Computed values

| compound | symmetry | system | theory | remark | result | measured |
|---|---|---|---|---|---|---|
| ZnSnP2 | P-4m2 | -0.8% (001) biaxial strain | DFT-HSE06 | - | calculated VBM–CBM gap 1.36 eV | unstrained ZnSnP2 (I-42d): band gap 1.68 eV |
| Na3SbSe4 | I-42m | - | r2SCAN+SOC | - | volume 32.8 Å³ per atom | Na3SbSe4 (I-43m): volume 26.38 Å³/atom (diffraction) |
| ScGa5N6 | P-4m2 | - | SCAN | - | calculated VBM–CBM gap 2.08 eV | - |
| RuCoAl | Cmcm | -0.8% (001) biaxial strain | DFT-HSE06 | - | DOS within ~0.2 eV of EF 0.299 states/eV per atom; spin polarisation near the Fermi level -15.57 %; largest atomic spin magnetic moment 2.285 μB; ΔE vs. the undeformed cell 2.093 meV/atom; average in-plane stress (tensile positive) -3.168 GPa | - |
| Mg4Sb2O | I4/mmm | in the unit cell of Mg4Bi2O | DFT-r2SCAN | - | lowest ω_opt(Γ) (< 0 if imaginary) 88.66 cm-1 | - |
| SnCdS2 | C2 | - | DFT-PBEsol | - | ΔHf -0.46 eV atom⁻¹ | - |
| ZrNb2ReS8 | P3m1 | +0.8% (0001) biaxial strain | v2-sregTM | - | magnetic moment 0.06 μ_B/atom | - |
| Zr4AuCu | I422 | - | MACE-MPA-0 (machine-learned potential) | - | ΔHf -0.23 eV atom⁻¹ | - |
| alpha-SnS | - | +2% (100) biaxial strain | GW (G0W0 from HSE06) | doubtful: the result may owe much to the strain of another method's geometry | calculated VBM–CBM gap 1.74 eV | unstrained SnS (orthorhombic, Pnma): band gap 1.09 eV (300 K) |
| WTiRu6 | P-6m2 | - | PET-MAD-S 1.6 (machine-learned potential) | - | C44 81.23 GPa; Poisson's ratio from the Hill-averaged bulk and shear moduli 0.350; aggregate compressional wave velocity VP 5.316 km/s; shear sound speed (polycrystalline) 2.554 km/s; θD^el 354.6 K | - |
| ordered CdSe0.75Te0.25 | R3m | - | r2SCAN+SOC | - | calculated smallest direct gap 0.247 eV | - |
| CuBS2 | I-42d | +3% biaxial strain in the (110) plane, other dimensions held | DFT-r2SCAN | - | lowest ω_opt(Γ) (< 0 if imaginary) 93.26 cm-1; ε∞ (isotropic average) 7.716; n_avg (long-wavelength limit, mean over directions) 2.778 | - |